Calculated properties

- tetradymite-type Sb2SeTe2, Pb(Sb), 1/14 substitution: HSE06+D3(BJ) theoretical largest energy gap near the Fermi level 0.408 eV, theoretical energy separation between the highest filled and lowest empty states 0.000 eV [experimental value: undoped Sb2SeTe2 (R-3m): band gap 0.34 eV (296 K, optical transmission)]
- cinnabar-type HgSe, Pt(Hg), 1/12 substitution: hybrid DFT (HSE06) theoretical largest energy gap near the Fermi level 0.906 eV, theoretical energy separation between the highest filled and lowest empty states 0.906 eV [experimental value: undoped HgSe (F-43m): band gap 0.0 eV (zero-gap material)]
- In4PAs2Sb [P-42m]: hybrid DFT (HSE06) theoretical largest energy gap near the Fermi level 0.280 eV, theoretical energy separation between the highest filled and lowest empty states 0.280 eV
- beta-Cu3V2O8, Bi(Cu) (site 1 of 2), 1/6 substitution: PBE0-1/3 (remark: not the ground state; doubtful) theoretical largest energy gap near the Fermi level 2.832 eV [experimental value: undoped Cu3V2O8 (phase not stated): band gap 2.0 eV (indirect)]
- Ca4Sb2S [I-42d, tetragonal], H(i)⁰, calculated in a cell of 28 atoms: optB88-vdW theoretical largest energy gap near the Fermi level 1.107 eV, theoretical energy separation between the highest filled and lowest empty states 0.000 eV
- InAlP2 [P-4m2, tetragonal], Ar(i)⁰, calculated in a cell of 32 atoms: DFT (r2SCAN) theoretical largest energy gap near the Fermi level 1.855 eV, theoretical energy separation between the highest filled and lowest empty states 1.855 eV [experimental value: In0.5Al0.5P (zincblende random alloy, F-43m): smallest direct gap 2.6 eV (film, low-temperature optical absorption)]
- vacancy-ordered double perovskite Rb2HfCl6 [Fm-3m, cubic]: DFT (PBEsol) theoretical largest energy gap near the Fermi level 4.026 eV, theoretical energy separation between the highest filled and lowest empty states 4.026 eV
- Y3Sc2AlN6 [C2/m, monoclinic], Sc(Y)⁰ (site 2 of 2), calculated in a cell of 36 atoms: r2SCAN+D3(BJ)-ATM theoretical largest energy gap near the Fermi level 0.635 eV, theoretical energy separation between the highest filled and lowest empty states 0.635 eV
- Mg3SnSe4 [I-42m], Pb substituting for Sn, 1 in 5: rSCAN theoretical largest energy gap near the Fermi level 1.380 eV, theoretical energy separation between the highest filled and lowest empty states 1.380 eV
- HCoOCl [P63mc, hexagonal], Fe(Co), Fe doping level: 25%: M05-2X (remark: doubtful: the cells may be in different spin or electronic states, so their differences needn't come from the stated change) theoretical largest energy gap near the Fermi level 3.273 eV, theoretical energy separation between the highest filled and lowest empty states 0.000 eV
- BaSrBiAt [R3m]: DSH theoretical largest energy gap near the Fermi level 1.818 eV, theoretical energy separation between the highest filled and lowest empty states 1.818 eV
- NaHf2N3 [P-3m1, trigonal]: DFT (r2SCAN) theoretical largest energy gap near the Fermi level 2.325 eV, theoretical energy separation between the highest filled and lowest empty states 2.325 eV
- BaAgSbSe3 [P21/m, monoclinic], Mg(Sb), 1/4 substitution: hybrid DFT (HSE06) theoretical largest energy gap near the Fermi level 1.580 eV, theoretical energy separation between the highest filled and lowest empty states 0.000 eV
- LaAuS2 [Pbcm, orthorhombic]: SOGGA theoretical largest energy gap near the Fermi level 1.082 eV, theoretical energy separation between the highest filled and lowest empty states 1.082 eV
- hexagonal GeO2, Na(Ge), 1/9 substitution: HISS theoretical largest energy gap near the Fermi level 4.208 eV, theoretical energy separation between the highest filled and lowest empty states 4.208 eV, total magnetization of the cell 1 μ_B, maximum site-projected spin moment 0.800 μ_B [experimental value: undoped GeO2 (hexagonal, quartz type, P3121): band gap 6.6 eV]
- Ag6SiSO8 [I41/amd, tetragonal], Pb(Ag) (4-fold site), 1/12 substitution: hybrid DFT (HSE06) theoretical largest energy gap near the Fermi level 0.949 eV, theoretical energy separation between the highest filled and lowest empty states 0.000 eV
- MgIn2Se4 [Fd-3m, cubic], In(Mg)⁰, calculated in a cell of 28 atoms: hybrid DFT (HSE06) theoretical largest energy gap near the Fermi level 1.185 eV, theoretical energy separation between the highest filled and lowest empty states 0.000 eV
- cubic perovskite SrSiO3: HSE12s theoretical largest energy gap near the Fermi level 5.141 eV, theoretical energy separation between the highest filled and lowest empty states 5.141 eV
- Ca2Bi2Se5 [P-3m1, trigonal], As(Se) (next to 3 Bi), As doping level: 5%: HSE06+D3(BJ) (remark: doubtful) theoretical largest energy gap near the Fermi level 0.863 eV, total magnetization of the cell 0.500 μ_B, maximum site-projected spin moment 0.105 μ_B
- HgZn2S2Se [P3m1, trigonal], Tl(Hg), 1/4 substitution: DFT (r2SCAN) (remark: doubtful: the moment doesn't fit the electron count, so bands are partly filled on this k-mesh) theoretical largest energy gap near the Fermi level 0.379 eV, theoretical energy separation between the highest filled and lowest empty states 0.000 eV
- Sr4AuN2I [R-3m], neutral Au-on-I antisite, 32-atom cell: DFT (r2SCAN) theoretical largest energy gap near the Fermi level 0.946 eV, theoretical energy separation between the highest filled and lowest empty states 0.946 eV
- Mg3Cd2ZnSe6 [P3m1], neutral Mg vacancy (site 1 of 3), 48-atom cell: DD-RSH-CAM theoretical largest energy gap near the Fermi level 1.832 eV, theoretical energy separation between the highest filled and lowest empty states 0.420 eV, total magnetization of the cell 2 μ_B, maximum site-projected spin moment 0.350 μ_B
- CrVP2O8F2 [P-1], neutral P vacancy, 28-atom cell: r2SCAN+rVV10 (remark: doubtful) theoretical largest energy gap near the Fermi level 0.963 eV
- weberite-type Ag2ZnAlF7: mBEEF theoretical largest energy gap near the Fermi level 2.501 eV, theoretical energy separation between the highest filled and lowest empty states 2.501 eV
- CdZnSiO4 [Cm, monoclinic]: B3PW91 theoretical largest energy gap near the Fermi level 3.400 eV, theoretical energy separation between the highest filled and lowest empty states 3.400 eV
- Mg3Sn2ZnO6 [Pm, monoclinic], Pb(Sn) (site 1 of 2), 1/4 substitution: TASK theoretical largest energy gap near the Fermi level 2.992 eV, theoretical energy separation between the highest filled and lowest empty states 2.992 eV
- Zn2SnGeP4 [I-4, tetragonal]: hybrid DFT (HSE06) theoretical largest energy gap near the Fermi level 1.913 eV, theoretical energy separation between the highest filled and lowest empty states 1.913 eV
- CdZnSSe [R3m, rhombohedral], V(Se)⁰ (site 3 of 4), calculated in a cell of 48 atoms: B3LYP theoretical largest energy gap near the Fermi level 1.720 eV, theoretical energy separation between the highest filled and lowest empty states 1.720 eV [experimental value: Cd0.5Zn0.5S0.5Se0.5 (wurtzite, P63mc): band gap 2.45 eV (film, 300 K, optical transmission)]
- Al2Se5 [C2/m]: M06 theoretical largest energy gap near the Fermi level 2.915 eV, theoretical energy separation between the highest filled and lowest empty states 2.915 eV
- GaAl6P2As5 [R3m, rhombohedral], Zn(Al) (site 6 of 6), 1/18 substitution: hybrid DFT (HSE06) theoretical largest energy gap near the Fermi level 1.796 eV, theoretical energy separation between the highest filled and lowest empty states 0.000 eV
- Sr3Sn2O7 [Cmcm, orthorhombic], Te(Sn), 1/4 substitution: DD-PBE0 theoretical largest energy gap near the Fermi level 3.065 eV, theoretical energy separation between the highest filled and lowest empty states 3.065 eV
- NaBa4B3N6 [Im-3m]: SCAN0 theoretical largest energy gap near the Fermi level 4.093 eV, theoretical energy separation between the highest filled and lowest empty states 4.093 eV